Computed values

Nb5Se4 (niobium selenide) (I4/m, No. 87) ([001], [100] shear strain component = +2.25%) was studied in mBEEF, where its density of electronic states g(E) within roughly 0.2 eV on either side of the Fermi level equals 0.516 states/eV per atom.
PtIr2Ge4 (platinum iridium germanide) (R-3m, No. 166) was studied in r2SCAN+rVV10, where its density of electronic states g(E) within roughly 0.2 eV on either side of the Fermi level equals 0.331 states/eV per atom.
Within LDA (VWN), ordered Nb0.75Ta0.25Ti (P4/mmm, No. 123) (keeping the Nb3TaMo4 lattice) is found to have a density of electronic states g(E) within roughly 0.2 eV on either side of the Fermi level of 1.867 states/eV per atom.
Within r²SCAN, MgInSnSb (magnesium indium tin antimonide) (P4mm, No. 99) (remark: doubtful) is found to have a density of electronic states g(E) within roughly 0.2 eV on either side of the Fermi level of 0.363 states/eV per atom and a mean carrier speed at the Fermi energy of 10.10 10⁵ m/s.
K2IrBr6 (potassium hexabromoiridate(IV)) (Fm-3m, No. 225) was studied in r²SCAN, where its density of electronic states g(E) within roughly 0.2 eV on either side of the Fermi level equals 0.883 states/eV per atom.
Within LDA, SnSeTe (C2/m, No. 12) ((100) biaxial strain, ε = +1%) (remark: doubtful: the average over energy may be far from the value at the Fermi level itself, and can even change the other way) is found to have a density of electronic states g(E) within roughly 0.2 eV on either side of the Fermi level of 0.425 states/eV per atom.
Within TM, HfZrCo2Pt2Zn2 (P-4m2, No. 115) is found to have a density of electronic states g(E) within roughly 0.2 eV on either side of the Fermi level of 0.301 states/eV per atom, a near-E_F spin polarization of 83.95 % and a maximum atom-resolved spin moment of 1.163 μ_B.
Within PBEsol, Rh8Ge (I4/mmm) (+3% biaxial strain in the (110) plane) is found to have a density of electronic states g(E) within roughly 0.2 eV on either side of the Fermi level of 1.421 states/eV per atom, a strain-induced change in total energy of 17.85 meV per atom and a ⟨σ_∥⟩ (tension positive) of 6.647 GPa.
SrAg2Si2 (I4/mmm) (-1% biaxial strain in the (001) plane) was studied in PBEsol, where its density of electronic states g(E) within roughly 0.2 eV on either side of the Fermi level equals 0.285 states/eV per atom, its strain-induced change in total energy equals 1.551 meV per atom and its ⟨σ_∥⟩ (tension positive) equals -1.268 GPa.
In experiments on Co (cubic close-packed (fcc), nanocrystalline, Fm-3m), the ordered moment is 1.8 μB (film, 21.6 nm, for Co, 300 K, SQUID magnetometry). Within LDA (VWN), Co (Fm-3m) is found to have a density of electronic states g(E) within roughly 0.2 eV on either side of the Fermi level of 1.168 states/eV per atom, a mean carrier speed at the Fermi energy of 3.682 10⁵ m/s, a near-E_F spin polarization of -71.12 % and a maximum atom-resolved spin moment of 1.632 μ_B.
Within r²SCAN, Ti2FeCoNi2GaAl (Pmm2, No. 25) is found to have a density of electronic states g(E) within roughly 0.2 eV on either side of the Fermi level of 0.348 states/eV per atom, a near-E_F spin polarization of 86.32 % and a maximum atom-resolved spin moment of 1.347 μ_B.
Ba2FeTaO6 (barium iron tantalate) (P4/mmm, No. 123) ((001) biaxial strain, ε = -1.6%) was studied in r2SCAN+rVV10 (remark: not the ground state), where its density of electronic states g(E) within roughly 0.2 eV on either side of the Fermi level equals 0.167 states/eV per atom, its near-E_F spin polarization equals -72.25 % and its maximum atom-resolved spin moment equals 3.918 μ_B.